Simulation summary

Q: What does DFT-PBEsol give for ordered In$_{0.8}$Al$_{0.2}$Sb (space group R3m)?
A: The formation energy is -0.1 eV per atom.

Task: estimate the hybrid DFT (HSE06) result for ordered Sc$_{0.5}$Al$_{0.5}$N (space group Pna2$_{1}$) (-2.25% biaxial strain parallel to (100)).
Answer: calculated band gap 3.4 eV

In the lab, Si3N4 (amorphous) shows a band gap of 5.0 eV (298 K).
Task: estimate the DFT-PBEsol result for β-Si3N4 (space group P63/m).
Answer: calculated band gap 4.2 eV

Task: estimate the optB88-vdW result for TiReSi (space group P-62m) (uniaxial [0001] strain of +2%).
Answer: volume 15 Å³ per atom

When PbFCl (P4/nmm) is measured, the band gap is 5.2 eV (single crystal, reflection spectroscopy).
Q: What does HSE06@PBE give for matlockite (PbFCl)?
A: The calculated band gap is 4.5 eV.

Task: estimate the DFT-PBE result for α-Ta$_{2}$C (remark: without LO-TO splitting).
Answer: highest zone-center phonon frequency 647 cm⁻¹

Experimentally, unstrained As2Se3 (phase not stated) has a smallest direct gap of 2.0 eV (single crystal, 300 K, optical absorption).
Task: estimate the HSE06@PBE result for As$_{2}$Se$_{3}$ (space group C2/m) (under uniaxial strain of +2% in the [001] direction, other dimensions fixed).
Answer: calculated smallest direct gap 1.133 eV

Task: estimate the rigid-ion Morse (force field) result for ordered Ge$_{0.75}$Si$_{0.25}$O$_{2}$ (space group C2/m) (uniaxial [100] strain of -2.4%).
Answer: energy relative to the unstrained cell 5.823 meV/atom and uniaxial stress, positive in tension -8.520 GPa